Computed values

[r2SCAN+D3(BJ)] Hf2TiS6 in R-3: ΔEf = -1.78 eV per atom
[PBEsol] Rb₂InBiI₆ in R3, rhombohedral: a = 8.644 Å, cell parameter along the c axis = 21.55 Å, density ρ = 4.488 g/cm^3, mean nearest-neighbour distance = 3.214 Å, shortest I nearest-neighbour distance = 3.073 Å, longest I–neighbour distance in the first coordination sphere = 3.263 Å
[HSE06] Ga₇AlN₅As₃ in P3m1, trigonal, (0001)-plane biaxial strain: -4.5%, cell clamped out of plane: calculated E_gap = 0.00 eV
[HSE06] Ru₅Ga in Cmmm, orthorhombic, cell parameters taken from Fe₅Ga: N(E) within ~0.2 eV of EF = 0.709 states/eV per atom
[r2SCAN] BaSrLa₂Au₈ in Immm, orthorhombic: ΔEf = -0.84 eV per atom
[HLE16] Na₂Al₂OSe₃ in C2, monoclinic: hole conductivity effective mass (directional harmonic mean) = 1.665 mₑ
[LDA (VWN)] HfZr₃C₂As₂ in P3m1, trigonal: N(E) within ~0.2 eV of EF = 0.563 states/eV per atom
[WC] HfTiW₄ in F4̄3m, cubic (remark: doubtful: it includes the strain energy of another functional's geometry): ΔEf = -0.06 eV per atom
[PET-OMAD-S (machine-learned potential)] V₁₀InGa in C2/m, monoclinic, under biaxial strain of +2% in the (100) plane (remark: without LO-TO splitting): highest-frequency Γ mode without LO–TO splitting = 324 cm-1
[PBEsol] Rb₂Sc₂F₄Br₃Cl in I4mm, tetragonal, under biaxial strain of -3% in the (001) plane: lowest zone-center optical phonon frequency (negative if imaginary) = -89.90 cm-1, relative permittivity εr (electronic contribution, averaged over directions) = 3.046, orientationally averaged refractive index in the long-wavelength limit = 1.745, birefringence Δn (ne − no) = 0.187
[HSE06] iron orthoniobate in Pnc2, orthorhombic, cell parameters taken from ScNbO₄: net magnetic moment μ = 0.83 μB/atom
[PBEsol] Zn₃Mg₂STe₄ in R3m, rhombohedral: atomic volume = 28.0 Å³ per atom
[PET-OMat-S+D3(BJ) (machine-learned potential)] AgZn₂InSe₄ in I4̄2m, tetragonal, under biaxial strain of -1.5% in the (001) plane (remark: without LO-TO splitting): highest-frequency Γ mode without LO–TO splitting = 223 cm-1
[PBEsol] magnesium boron nitride in P4/mmm, tetragonal, at 10 GPa: Poisson's ratio (Voigt–Reuss–Hill average) = 0.384
[HSE06] MnSi₄ in Im3̄m, cubic: net magnetic moment μ = 0.51 μB/atom
[MS-PBEl] HfRu₂As₂ in I4/mmm, tetragonal: ΔEf = -0.39 eV per atom
[PBEsol+SOC] ZrSiNbN₃ in P3m1, trigonal: calculated E_gap = 0.00 eV
[r2SCAN] CsKS in R3̄m, rhombohedral, cell parameters taken from CsKSe: mean nearest-neighbour distance = 3.314 Å, average S-site bond length (8 nearest neighbors) = 3.501 Å
[DD-RSH-CAM] Pb₂CdI₆ in P3̄1m, trigonal, under biaxial strain of -1.5% in the (0001) plane: calculated E_gap = 3.64 eV
[LAK] SnPtSe₄ in P2/m, monoclinic (remark: doubtful: it includes the strain energy of another functional's geometry): ΔEf = -0.12 eV per atom
[HSE06] GeSe2 in Fdd2: calculated E_gap = 2.33 eV; vs expt.: GeSe2 (P21/c): band gap = 2.74 eV (at an unstated temperature)
[PET-OMat-S (machine-learned potential)] Sr₂AuAl in R3m, rhombohedral: elastic stiffness c44 = 6.64 GPa, Poisson's ratio (Voigt–Reuss–Hill average) = 0.301, longitudinal sound speed in the polycrystalline material = 2.588 km/s, polycrystalline transverse sound velocity = 1.381 km/s, Debye temperature from elastic constants = 139.4 K
[HSE06] Al₂Ir in Pmmm, orthorhombic (remark: doubtful: it includes the strain energy of another functional's geometry): ΔEf = -0.76 eV per atom
[HSE06] CoGa₂Se₄ in I4̄2m, tetragonal, under biaxial strain of -0.75% in the (001) plane: a = 5.425 Å, cell parameter along the c axis = 11.44 Å, density ρ = 5.073 g/cm^3, mean nearest-neighbour distance = 2.428 Å, shortest Se nearest-neighbour distance = 2.425 Å, longest Se–neighbour distance in the first coordination sphere = 2.446 Å
[WC] Ti₂ZnN MAX phase, under biaxial strain of +1% in the (0001) plane: N(E) within ~0.2 eV of EF = 0.509 states/eV per atom
[PBEsol] Ga₃B₂P₅ in Imm2, orthorhombic (remark: doubtful): total (electronic + ionic) dielectric constant = 12.2
[r2SCAN] LaAuS2 in C2/m (remark: doubtful): hole conductivity effective mass (directional harmonic mean) = 1.033 mₑ
[r2SCAN] TiWTaC3 in Imm2: N(E) within ~0.2 eV of EF = 0.337 states/eV per atom, intraband plasma frequency ωp (isotropic average) = 6.632 eV, product of resistivity and electron mean free path, averaged over directions = 8.254 10⁻¹⁶ Ω m²
[PET-MAD-S 1.6 (machine-learned potential)] HfNbSi₄C₆ in Cm, monoclinic: G_VRH = 93.23 GPa, Hill Young's modulus EH = 240.0 GPa, Poisson's ratio (Voigt–Reuss–Hill average) = 0.287, longitudinal sound speed in the polycrystalline material = 7.618 km/s, polycrystalline transverse sound velocity = 4.164 km/s, Debye temperature from elastic constants = 608.4 K
[r2SCAN] CsTaOBr₄ in C2, monoclinic: total (electronic + ionic) dielectric constant = 6.7
[rSCAN] Pd₆GeSi₂ in P6̄, hexagonal: N(E) within ~0.2 eV of EF = 0.205 states/eV per atom
[PBEsol] Zr2VMo in R-3m: atomic volume = 18.0 Å³ per atom